Formula  Space group  System  observed  Method  Theoretical band gap [eV]
InAsS  P21/m  -  -  SCAN+rVV10  0.0
Ba₃SrHf₂S₈  #5  -  -  ωB97X  8.5
LuScIn4S8  C2/m  -3% biaxial strain in the (010) plane  -  r2SCAN+SOC  0.0
BeCN₂  #119  -  -  HSE06  5.1
Cu2HgSiS4  Pc  -  -  vdW-DF-cx  0.9
CdHOBr  #186  +4.5% (0001) biaxial strain, out-of-plane dimension fixed  -  LDA  1.4
In₃GaP₃Sb  #160  fixed In₃GaAs₃Sb cell  -  HISS  0.7
Ag₂SnGeBr₆  #146  -3% [0001] uniaxial strain  -  TASK  3.9
Pb₃ZnS₂Te₂  #160  -  -  N12  0.9
LiNbO₂  #194  -3% [11-20] uniaxial strain  -  GW (G0W0 from HSE06)  2.5
B4 ZnO  -  +2.25% shear, axes [0001] and [1-100]  unstrained ZnO (P63mc): band gap 3.3 eV (298 K)  HSE06  2.5
Mg₄STe₃  #38  -  -  LDA  1.6
MgZnO2  P3m1  4 + 4 superlattice  MgZnO2 (alloy, P63mc): band gap 4.5 eV (film)  mBJ  3.0
AgNaCu2Se2  P-3m1  -  -  PBEsol  0.0
Ca₂VAsO₇  #8  +1% [100] uniaxial strain  -  DD-r2SCANH  7.0
Mg₈Cu₂AlZn  #89  +1% [001] uniaxial strain  -  HSE06  0.0